First-principles data

Experiment gives LaOs2Si2 (I4/mmm) a = 4.199 Å. According to r2SCAN, LaOs2Si2 (I4/mmm) has a lattice constant a of 4.239 Å, a lattice constant c of 9.997 Å, a density of 10.64 g/cm³, a mean distance to the nearest neighbour of 2.572 Å and a shortest distance between two atoms of 2.396 Å.

At the PBE level, a (10-10) film of aluminum (thickness ≈ 7 Å, Ag substituted for the outermost Al) shows a mean distance to the nearest neighbour of 2.807 Å, a height between the outermost atoms of 5.299 Å and a distance from a replaced site to the nearest atom of the rest of the film of 2.805 Å.

At the PBEsol level, a (10-11)-oriented PtTe surface (R-3m) (6.8 Å thick film) (remark: doubtful) shows a density of states within about 0.2 eV of the Fermi level of 0.466 states/eV per atom.

At the PBEsol level, germanium-site aluminum (4-fold site) in ordered Sn1.5Ge1.5N4 (R-3m) (site fraction 1/6) shows a largest spin moment on one atom of 0.080 μB.